DFT results

[r²SCAN+rVV10+SOC] LiZn2GaS4 (space group I-42m): computed widest gap near the Fermi level = 3.105 eV, computed gap between filled and empty levels = 3.105 eV
[r²SCAN0+SOC] Sn2TiZrSe8 (space group P3m1), Pb substituting for Sn (Pb(Sn)) (site 2 of 2), sublattice concentration 1/6: computed widest gap near the Fermi level = 1.289 eV, computed gap between filled and empty levels = 1.289 eV
[DD-r²SCANH] CuLaO3 (space group Ama2), Zr substituting for La (Zr(La)), sublattice concentration 1/8: computed widest gap near the Fermi level = 1.233 eV, computed gap between filled and empty levels = 0.527 eV, net spin moment of the cell = 1 μB, largest spin moment on one atom = 0.445 μB
[GW (G₀W₀@PBEsol)] GeS2 (germanium disulphide) (space group P4_2/nmc), Sn substituting for Ge (Sn(Ge)), sublattice concentration 1/8: computed widest gap near the Fermi level = 2.379 eV, computed gap between filled and empty levels = 2.379 eV [measured: undoped GeS2 (amorphous): optical gap = 3.07 eV (298 K, Tauc gap)]
[TASK] SnCdPSb (space group Cc), Ag substituting for Cd (Ag(Cd)), with 10% silver: computed widest gap near the Fermi level = 0.546 eV, computed gap between filled and empty levels = 0.000 eV
[r²SCAN-L] Zn5HgSe2Te4 (space group P3), neutral Hg antisite on the Zn site (Hg(Zn)) (next to 2 Se and 2 Te), calculated in a cell of 36 atoms: computed widest gap near the Fermi level = 0.733 eV, computed gap between filled and empty levels = 0.733 eV
[HSE] Pb7SSe5Te (space group Cm), neutral missing Pb atom (v(Pb)) (site 5 of 7), calculated in a cell of 42 atoms: computed widest gap near the Fermi level = 0.879 eV, computed gap between filled and empty levels = 0.000 eV
[CAM-B3LYP] KPF6 (potassium hexafluorophosphate) (space group R-3): computed widest gap near the Fermi level = 13.26 eV, computed gap between filled and empty levels = 13.26 eV
[HSE] GdSF (gadolinium sulfofluoride) (space group P4/nmm), neutral Li interstitial (Li(i)), calculated in a cell of 24 atoms (remark: doubtful: the run may have ended in a false, metastable or unconverged electronic or spin state): computed widest gap near the Fermi level = 1.850 eV, computed gap between filled and empty levels = 0.000 eV, net spin moment of the cell = 56.25 μB [measured: undoped GdSF (P4/nmm): band gap = 2.53 eV (optical absorption edge)]
[GGA-PBEsol] ZnY2GeN4 (space group Pm), C substituting for N (C(N)) (next to 2 Ge), sublattice concentration 1/16: computed widest gap near the Fermi level = 0.616 eV, computed gap between filled and empty levels = 0.616 eV
[Hartree-Fock] KYO2 (space group P63/mmc): computed widest gap near the Fermi level = 13.35 eV, computed gap between filled and empty levels = 13.35 eV
[GW (G₀W₀@r²SCAN)] CdP2 (space group Pna21), Li substituting for P (site 1 of 2), 1 in 16: computed widest gap near the Fermi level = 1.518 eV, computed gap between filled and empty levels = 1.518 eV [measured: undoped CdP2 (P43212): band gap = 2.02 eV (single crystal, 293 K)]
[HSE] Bi5SbS3Te6, neutral Bi antisite on the S site (Bi(S)) (site 2 of 3) in a sheet, calculated in a cell of 30 atoms (remark: doubtful: the cells may differ in a second way, such as a distortion that only some of them made, so their differences needn't come from the stated change): computed widest gap near the Fermi level = 1.215 eV, computed gap between filled and empty levels = 0.000 eV
[HSE] Ga2BP3 (space group Cm): computed widest gap near the Fermi level = 1.532 eV, computed gap between filled and empty levels = 1.532 eV
[HSE] delafossite copper(I) gallium oxide (space group R-3m), Sb substituting for Ga (Sb(Ga)), with 14.3% antimony: computed widest gap near the Fermi level = 2.424 eV, computed gap between filled and empty levels = 2.424 eV [measured: undoped CuGaO2 (R-3m): band gap = 2.55 eV (powder, optical absorption)]
[HSE] YZnSbO (space group P4/nmm), neutral Y vacancy, 32-atom cell: computed widest gap near the Fermi level = 0.874 eV, computed gap between filled and empty levels = 0.000 eV
[HSE] Ga3InP4 (space group P-4m2): computed widest gap near the Fermi level = 2.160 eV, computed gap between filled and empty levels = 2.160 eV
[HSE] Mg2C3 (space group Pnnm), O substituting for C (5-fold site), 16.7% O: computed widest gap near the Fermi level = 1.764 eV, computed gap between filled and empty levels = 1.764 eV
[BEEF-vdW] chalcopyrite AgAlSe2 (space group I-42d), O substituting for Se, 1 in 16: computed widest gap near the Fermi level = 1.323 eV, computed gap between filled and empty levels = 1.323 eV [measured: undoped AgAlSe2 (I-42d): band gap = 2.5 eV]
[LC-ωPBE] Sc4N2Te3 (space group Pnma), Cl substituting for Te (Cl(Te)) (4-fold site), sublattice concentration 1/12 (remark: doubtful): computed widest gap near the Fermi level = 3.986 eV, computed gap between filled and empty levels = 3.986 eV
[TPSSh] V2O5 (divanadium pentoxide) (space group P-1), Lu substituting for vanadium (Lu(V)) (5-fold site), sublattice concentration 1/8 (remark: doubtful: the moment doesn't fit the electron count, so bands are partly filled on this k-mesh): computed widest gap near the Fermi level = 1.357 eV, computed gap between filled and empty levels = 0.000 eV, net spin moment of the cell = 1.25 μB, largest spin moment on one atom = 0.892 μB [measured: undoped V2O5 (orthorhombic Pmmn): optical gap = 2.11 eV (powder, 300 K, UV-vis diffuse reflectance)]
[DD-RSH-CAM] α-germanium(II) telluride: computed widest gap near the Fermi level = 0.591 eV, computed gap between filled and empty levels = 0.591 eV [measured: optical gap = 0.5 eV]
[HISS] TaInMn2O6 (space group R3), S substituting for O (S(O)) (site 1 of 2), sublattice concentration 1/24: computed widest gap near the Fermi level = 3.762 eV, computed gap between filled and empty levels = 3.762 eV, net spin moment of the cell = 0.000 μB, largest spin moment on one atom = 4.411 μB
[HSE] InAlPAs (space group P-4m2): computed widest gap near the Fermi level = 1.961 eV, computed gap between filled and empty levels = 1.961 eV
[HSE] InSc4YN6 (space group P3m1): computed widest gap near the Fermi level = 1.394 eV, computed gap between filled and empty levels = 1.394 eV
[optB88-vdW] In2ScYN4 (space group C2/m), Ge substituting for In (Ge(In)) (site 2 of 2), with 12.5% germanium: computed widest gap near the Fermi level = 1.031 eV, computed gap between filled and empty levels = 0.000 eV
[HSE] Pb3SSe2 (space group C2/c): computed widest gap near the Fermi level = 0.804 eV, computed gap between filled and empty levels = 0.804 eV
[HISS] TaLu2LaO7 (space group Cmcm), W substituting for Ta (W(Ta)), sublattice concentration 1/4 (remark: doubtful): computed widest gap near the Fermi level = 2.794 eV
[HSE] RbHg2F5 (space group Immm), neutral Hg vacancy, 32-atom cell: computed widest gap near the Fermi level = 2.436 eV, computed gap between filled and empty levels = 0.000 eV, net spin moment of the cell = 2 μB, largest spin moment on one atom = 0.347 μB
[DD-RSH-CAM] Ca4OCl6 (space group P6_3mc): computed widest gap near the Fermi level = 8.531 eV, computed gap between filled and empty levels = 8.531 eV
[HSE] Al7GaAs4Sb4 (space group R3m): computed widest gap near the Fermi level = 1.114 eV, computed gap between filled and empty levels = 1.114 eV
[HSE] AlGa2AsSb2 (space group Pm): computed widest gap near the Fermi level = 0.714 eV, computed gap between filled and empty levels = 0.714 eV